DFT results

## Al2NP (No. 160), (0001) biaxial strain, ε_∥ = -2.4%, ε_⊥ = 0
HSEsol results
calculated band gap: 0.0 eV

## 2H-carborundum (No. 186), (0001) in-plane biaxial strain of +1.5%
DFT-PBEsol results
atomic volume: 11 Å3/atom
measured: unstrained SiC (P63mc): volume 10.34 Å³/atom (diffraction)

## Ni-Cu-Al compound NiCuAl2 (No. 123)
PET-OMat-S (machine-learned potential) results
incompressibility: 137 GPa

## cubic Laves phase HfW2, uniaxial [111] strain of +1%
DFT-PBE results
atomic volume: 18 Å3/atom
measured: unstrained HfW2 (Fd-3m): volume 18.08 Å³/atom (diffraction)

## D022 VAl3 (I4/mmm), +3% uniaxial strain along [110]
DFT (LDA) results
calculated band gap: 0.0 eV

## gallium mononitride (GaN)
HSE06+D3(BJ) results
calculated band gap: 3.2 eV
measured: band gap 3.39 eV (bulk)

## GeSi3 (No. 156)
PET-OMat-S (machine-learned potential) results
mean κ_lat (T = 300 K): 64.66 W/m-K
lattice thermal conductivity perpendicular to the c axis at 300 K: 71.72 W/m-K
κ_L,c(300 K): 50.56 W/m-K
average κ_L at 300 K (isotopically pure): 72.60 W/m-K
measured: Si0.75Ge0.25 (alloy, amorphous): thermal conductivity 0.76 W/(m K) (298 K, cross-plane, sputtered film), thermal conductivity 0.76 W/(m K) (film, differential 3-omega), thermal conductivity 0.76 W/(m K) (298 K, sputtered film, out-of-plane)

## gallium monophosphide (GaP), (001) in-plane biaxial strain of +0.5%
DFT-PBEsol results
calculated smallest direct gap: 1.720 eV
measured: unstrained GaP (F-43m): smallest direct gap 2.78 eV (298 K, at zone centre)